DFT results

DFT-PBEsol gives orthorhombic Ga1 O4 Ta1 [Cmmm] (+1% strain applied along the [100] axis) a calculated Eg (direct) of 1.913 eV.
rVV10 gives monoclinic Mg6 S1 Se2 Te3 [Pm] (+2.4% biaxial strain parallel to (100), zero out-of-plane strain) a calculated Eg (direct) of 1.729 eV.
N12-SX predicts that monoclinic In2 Nb1 O8 Ta1 [P2] (+1.5% biaxial strain parallel to (010)) has a calculated Eg (direct) of 5.154 eV.
DD-r2SCANH gives Cs2HgSnSe4 [I-4] a calculated Eg (direct) of 2.247 eV.
DFT-PBEsol predicts that Na2Li4PSb [Pmm2] has a calculated Eg (direct) of 0.557 eV.
hybrid DFT (HSE06) predicts that tetragonal Al1 N2 Sc1 [P4/mmm] (+0.8% biaxial strain parallel to (001)) has a calculated Eg (direct) of 1.834 eV.
hybrid DFT (HSE06) predicts that trigonal S1 Se2 Sr3 [P-3m1] (under uniaxial strain of +1% in the [1-100] direction, other dimensions fixed) has a calculated Eg (direct) of 3.728 eV, a ΔE vs. the undeformed cell of 0.770 meV atom⁻¹ and a uniaxial stress (tension positive) of 0.824 GPa.
DD-r2SCANH gives monoclinic Cl5 Fr2 Na3 [C2/m] a calculated Eg (direct) of 7.844 eV.
DFT-PBEsol predicts that orthorhombic Ca1 O5 Ti2 [Pmmn] has a calculated Eg (direct) of 3.048 eV.
r2SCAN0 gives monoclinic As1 Cs1 Zn1 [C2/m] a calculated Eg (direct) of 2.595 eV.
hybrid DFT (HSE06) gives CaCd2Al2Se6 [P1] a calculated Eg (direct) of 2.668 eV.
WC gives Al2PAs [P-4m2] (at 4 GPa) a calculated Eg (direct) of 1.268 eV.
MN12-SX predicts that orthorhombic Ge1 O4 Si1 [Cmmm] has a calculated Eg (direct) of 5.212 eV.
hybrid DFT (HSE06) gives monoclinic Ga1 In1 Mg1 Se2 Te2 [C2] a calculated Eg (direct) of 1.955 eV.
Experiment gives CsCdCl3 (hexagonal perovskite, P63/mmc) an optical gap of 5.13 eV (nanostructure, diffuse reflectance UV-vis). rev-vdW-DF2 predicts that CsCdCl3 [P63/mmc] has a calculated Eg (direct) of 3.607 eV.
DFT (r2SCAN) predicts that trigonal Cd1 S3 Zn2 [P3m1] (at 1.5 GPa) has a calculated Eg (direct) of 2.034 eV.
hybrid DFT (HSE06) predicts that monoclinic Ag1 Au1 K2 S2 [C2/m] has a calculated Eg (direct) of 2.464 eV.
RS-DDH+SOC gives tetragonal Ag2 Bi1 Ga1 Te4 [I-4] a calculated Eg (direct) of 0.910 eV.
hybrid DFT (HSE06) predicts that monoclinic Al1 Br1 Cu1 Ga1 S3 [Cm] (strained +4.5% in shear between [001] and [010]) has a calculated Eg (direct) of 2.465 eV.
hybrid DFT (HSE06) predicts that cubic Al1 Ir1 Li1 Ta1 [F-43m] (+3% biaxial strain parallel to (001)) has a calculated Eg (direct) of 1.797 eV.
DFT-PBEsol predicts that MgInNO [Pmc21] has a calculated Eg (direct) of 0.517 eV.
Hartree-Fock predicts that Sc2InAl2N5 [R-3m] (at 8 GPa) has a calculated Eg (direct) of 10.46 eV.
Measurements on unstrained SnS (alpha-SnS, orthorhombic Pnma) find a smallest direct gap of 1.39 eV (single crystal, 27 K, spectroscopic ellipsometry). RS-DDH gives SnS [Pnma] (+2.4% uniaxial strain along [001]) a calculated Eg (direct) of 0.997 eV.
hybrid DFT (HSE06) predicts that monoclinic In2 O7 Ti2 [C2/m] (-2% biaxial strain parallel to (001)) has a calculated Eg (direct) of 4.974 eV, a ΔE vs. the undeformed cell of 7.871 meV atom⁻¹ and a mean biaxial stress (tension positive) of -4.680 GPa.
DFT (r2SCAN) gives orthorhombic Al1 Cs1 Se2 [Ama2] a calculated Eg (direct) of 3.325 eV.
hybrid DFT (HSE06) gives GaAl2BP4 [R3m] a calculated Eg (direct) of 1.708 eV.
hybrid DFT (HSE06) predicts that monoclinic Cs1 Ga1 Te2 [C2] has a calculated Eg (direct) of 2.480 eV.
hybrid DFT (HSE06) gives tetragonal H1 Na2 Sb1 Sr1 [P4/mmm] (at the lattice parameters of Na2CaSbH) a calculated Eg (direct) of 1.696 eV.
hybrid DFT (HSE06) predicts that SrCaF4 [Cmmm] has a calculated Eg (direct) of 8.598 eV.
hybrid DFT (HSE06) predicts that cubic F6 In2 Mg1 Zn1 [Fm-3m] has a calculated Eg (direct) of 3.617 eV.
hybrid DFT (HSE06) gives HfGeO4 [I41/a] (+2.4% uniaxial strain along [100], other dimensions held) a calculated Eg (direct) of 6.033 eV.
hybrid DFT (HSE06) gives K3NaTe4O10 [Pm] a calculated Eg (direct) of 3.400 eV.